Computed values

formula; symmetry; system; functional; remark; result; lab value
CoAl; P4/mmm, No. 123; -; MACE-MPA-0 (machine-learned potential); -; E_form -0.61 eV atom⁻¹; CoAl (Pm-3m): formation enthalpy -0.572 eV/atom (298 K)
Ba2LaNbO6; R-3, No. 148; -0.8% biaxial strain in the (0001) plane; HISS+SOC; -; theoretical minimum vertical band gap 5.476 eV; -
Pb3Zn2Te5; I-4m2, No. 119; -; AK13; -; conduction-band effective mass 2.13 m_e; -
Ba2Ag2S2Se; C2/m; +1.5% biaxial strain in the (001) plane; N12; -; "strain energy per atom 2.733 meV per atom; average in-plane stress (tensile positive) 1.198 GPa"; -
CaPbTi2O6; Amm2, No. 38; -; PET-OMAD-S (machine-learned potential); -; bulk modulus 82 GPa; -
ScAlN2; R-3m; -0.8% uniaxial strain along [11-20]; SCAN+rVV10; -; "strain energy per atom 0.902 meV per atom; longitudinal stress in uniaxial tension (+) or compression (−) -3.469 GPa"; -
AuPbBi; F-43m; on the lattice of AuSnBi; HSE; without LO-TO splitting; ω_max(Γ) 93 cm^-1; -
ZrS3; P21/m; +2.25% uniaxial strain along [100]; MACE-MPA-0+D3(BJ) (machine-learned potential); -; "strain energy per atom 3.398 meV per atom; longitudinal stress in uniaxial tension (+) or compression (−) 2.257 GPa"; -
Cu3Sn; P63/mmc, No. 194; +2% biaxial strain in the (0001) plane; GGA-PBEsol; -; "near-Fermi-level density of states (DOS, window half-width ≈ 0.2 eV) 0.284 states/eV per atom; average in-plane stress (tensile positive) 3.177 GPa"; -
Fr2NaGaCl5F; I4mm; +1.8% shear strain between [110] and [001]; r²SCAN; -; static dielectric constant ε0 9.2; -
RuPt2; Immm, No. 71; -; PBEsol+DMFT; -; "largest lasting magnetic moment of any d shell in the paramagnetic regime 0.367 Bohr magnetons; max. instantaneous d moment 1.633 Bohr magnetons; m*/m_band 1.204"; -
LaFe2Ge2; I4/mmm, No. 139; +0.8% uniaxial strain along [100]; optB86b-vdW; -; theoretical band-gap energy 0.00 eV; unstrained LaFe2Ge2 (I4/mmm): band gap 0 eV (a metal, no gap)
LaHBrI; R3m, No. 160; -; rVV10; -; conduction-band effective mass 1.39 m_e; -
Sn3GeSi2; Imm2; -; LDA; -; "transverse sound velocity vt of the polycrystalline aggregate 2.813 km/s; Debye temperature from elastic wave velocities 312.2 K"; -
Ca2GeSe3; P-3m1, No. 164; -; OFR2; -; theoretical minimum vertical band gap 1.641 eV; -
ScRhCuAl; F-43m, No. 216; -; LAK; -; atomic volume 15.4 Å^3/atom; -
HfMoP; P-62m, No. 189; on the lattice of HfTiP; r²SCAN; -; electrical resistivity at 300 K 62.2 micro-ohm cm; -
Bi4Al3GaO12; P-1, No. 2; -; B3LYP; -; atomic volume 11.3 Å^3/atom; -
Tl2PbGeBr6; R3, No. 146; -; GGA-PBEsol; -; conduction-band effective mass 0.36 m_e; -
Pb3Sn3S4Se2; P3m1, No. 156; -; vdW-DF3-opt2; -; theoretical minimum vertical band gap 0.244 eV; -
RbCsSc2S4; P-6m2, No. 187; -; mTASK; -; theoretical minimum vertical band gap 3.879 eV; -
ZnTe; P6422; -; Stillinger-Weber (force field); doubtful: it relaxed to a cell whose proportions differ from the given one's by over 8%; atomic volume 26.8 Å^3/atom; ZnTe (F-43m): volume 28.22 Å³/atom (diffraction)
LiBaP; Cmcm, No. 63; -; GGA-PBEsol; -; "a-axis lattice constant 4.476 angstrom; b lattice parameter 7.749 angstrom; cell length c 8.537 angstrom; density 3.931 g cm⁻³; average nearest-neighbour interatomic distance 2.839 angstrom; mean separation ⟨d⟩ between barium and its 12 closest neighbors 3.351 angstrom"; -
GePTe3; R-3, No. 148; -; r²SCAN+D3(BJ); "doubtful: it relaxed to a cell whose proportions differ from the given one's by over 8%; without LO-TO splitting"; ω_max(Γ) 299 cm^-1; -
GdCuMnGe2; I-4m2; -; HSE; -; minimum optical phonon frequency ω_min at the Γ point (imaginary modes negative) 87.62 cm^-1; -
HfZrPt2S8; C2/m, No. 12; -; vdW-DF; doubtful: it includes the strain energy of another functional's geometry; energy of mixing ΔE_mix (reference states: HfPtS4 and ZrPtS4, both in space group P-3m1) 0.088 meV per atom; -
TiTaNbC3; P-3m1, No. 164; -; r²SCAN+rVV10; -; near-Fermi-level density of states (DOS, window half-width ≈ 0.4 eV) 0.304 states/eV per atom; -
VAlO2; R-3m, No. 166; -; HSE; doubtful: a missing or small moment may come from starting with too little spin, or none; theoretical band-gap energy 0.00 eV; -
VCo2Zn; P4/mmm; -; GGA-PBEsol; -; minimum optical phonon frequency ω_min at the Γ point (imaginary modes negative) 177.7 cm^-1; -
RbBeBr2Cl; Cmc21; -; r²SCAN-L; -; conduction-band effective mass 0.40 m_e; -
α-quartz GeO2; P3121, No. 152; -; DD-RSH-CAM; -; theoretical band-gap energy 7.96 eV; band gap 6.6 eV (hexagonal, quartz type)
NbRhGe; F-43m, No. 216; +1% uniaxial strain along [110]; MS0; -; theoretical minimum vertical band gap 1.218 eV; -